Calculated properties

| Formula | Space group | System | Method | Result | lab value |
|---|---|---|---|---|---|
| trigonal BaSi₂ | P3̄m1 | -2.4% uniaxial strain along [0001] | OFR2 | average volume per atom 24.6 Å^3/atom | unstrained BaSi2 (P-3m1): volume = 25.20 Å³/atom (diffraction) |
| AgHg2BSe4 | I-4 | +1.6% biaxial strain in the (001) plane, other dimensions held | HSE06 | calculated Eg (direct) 0.560 eV; strain energy per atom 4.812 meV/atom; mean in-plane normal stress in the tension-positive convention 1.956 GPa | - |